[PBEsol] wurtzite ZnTe, neutral tellurium-site vacancy (VTe), 36-site supercell: average outward relaxation of the first-neighbor shell around the defect = -0.129 Å, greatest distance moved by any host atom = 1.176 Å
[PBEsol] orthorhombic ordered Al₀.₅Ga₀.₅P₀.₅As₀.₅ in #26: mean atomic volume = 21.5 A^3/atom
[LDA+SOC] BiSbSTe2 in R3m, sheet, 1 layer (remark: doubtful): IP = 5.21 eV
[r2SCAN] In3GaN4 in Cm: lattice constant a = 11.20 Å, b = 6.916 Å, c-axis lattice parameter = 8.191 Å, theoretical density = 6.733 g/cm^3, mean distance to the closest neighbouring atom = 2.043 Å, ∠(a, c) of the conventional cell = 133.0 degrees
[PW91] fcc Pt: mean atomic volume = 15.8 A^3/atom [observed: volume 15.08 Å³/atom (diffraction)]
[PBEsol+D3(BJ)] monoclinic CdSn₂O₃ in #12, nitrogen dopant on an oxygen site (NO) (next to 1 Cd and 3 Sn), 1 in every 18 substituted (remark: doubtful: it includes the strain energy of another functional's geometry): substitutional energy = 3.57 eV
[PBE] RhGe in Pnma (remark: doubtful: it includes the strain energy of another functional's geometry): formation energy per atom = -0.53 eV/atom [observed: formation enthalpy -113.8 kJ/mol (direct synthesis calorimetry)]
[PBE] TiWC in P3m1, (11-20) surface, 4.5 Å film: density of states N(E) averaged over approximately E_F ± 0.2 eV = 0.784 states/eV per atom
[r2SCAN+rVV10] Hg3S2Te in P3m1, Mn substituting for Hg (next to 3 S and 1 Te), 1 in 12: substitutional energy = -1.40 eV
[PBE] trigonal NiS in #164, neutral sulfur antisite on the nickel site (SNi), 36-site supercell, μ_S at the S-rich limit: formation energy E_f = 2.41 eV
[BLYP] tetragonal ordered Ba₀.₅Ca₀.₅TiO₃ in #123: calculated bandgap energy = 1.80 eV
[PBE] Ge2STe in Cm, (010) surface, 6.1 Å film: IP = 5.03 eV
[PBE] trigonal InAuPdSn(112̄0) surface in #156, 6.3 Å thick film: density of states N(E) averaged over approximately E_F ± 0.2 eV = 0.516 states/eV per atom
[PBEsol] In2Al3GaAs6 in C2: highest phonon frequency at q = 0 for the cell used in the calculation = 359.7 cm-1, ΔE_mix vs. I4̄m2 InGa₂As₃ and I4̄m2 InAl₂As₃ = 1.442 meV/atom
[MACE-MPA-0 (machine-learned potential)] rhombohedral RbO₃Br(112̄0) surface in #160, 9.2 Å thick film: surface formation energy = 0.17 J/m²
[r2SCAN] tetragonal CoSn₂(101) surface in #140, 4.1 Å thick film: density of states N(E) averaged over approximately E_F ± 0.2 eV = 0.919 states/eV per atom